With GFN1-xTB (tight binding), we obtain for InGaN2 (P3m1, no. 156) (under biaxial strain of +1.5% in the (11-20) plane) an energy relative to the unstrained structure of 3.340 meV/atom and a half-trace of the in-plane stress tensor (compression negative) of 2.364 GPa.
Calculations on Cs2CuBiBr6 (Fm-3m) with PBEsol yield an average volume per atom of 32.6 Å³/atom.
Calculations on MgCdSn2O6 (R3, no. 146) with PBE (remark: without LO-TO splitting) yield an ω_max(Γ) of 589 cm^-1.
With PBE, we obtain for Rb2CaSnBr6 (P4/mmm, no. 123) (cell parameters taken from Rb2PbSnBr6) a me* of 0.23 m0.
With PBEsol, we obtain for Sc2InGa2N5 (R3m, no. 160) an average volume per atom of 10.8 Å³/atom.
With PBEsol, we obtain for MgCdZnO3 (P3m1, no. 156) a shear modulus (VRH average) of 27.66 GPa, a modulus of elasticity (Hill average) of 76.94 GPa, a C11 of 155.6 GPa, a C12 of 92.81 GPa, a C13 of 96.75 GPa and a C33 of 179.8 GPa.
Calculations on TiTaCoAl (Pmmm) with PET-OMat-S (machine-learned potential) (remark: without LO-TO splitting) yield an ω_max(Γ) of 391 cm^-1.
With LDA, we obtain for a 2D sheet of PbHgSe2 (biaxially strained in plane by +1.5%) (remark: doubtful: the gap is so narrow that the bands may be inverted) a hole effective mass mh* harmonically averaged over directions of 0.065 m0.
Calculations on Ni4Al2BiSb (Pm, no. 6) (-0.5% strain applied along the [001] axis) with PET-OMat-S (machine-learned potential) yield an average volume per atom of 15.3 Å³/atom.
With r2SCAN, we obtain for SiO2 (Fd-3m) (+3.6% uniaxial strain along [001]) an energy relative to the unstrained structure of 6.131 meV/atom and a σ (uniaxial, tension positive) of 3.449 GPa.
Calculations on a 2D sheet of Sn2CrWTe6 with PBE yield a magnetic moment per atom of 0.27 μB/atom.
With LDA, we obtain for MgZnO2 (Pmn21) (at 10 GPa) a theoretical direct band gap of 2.103 eV. In the lab, MgZnO2 (alloy, P63mc) shows a band gap of 4.5 eV (film).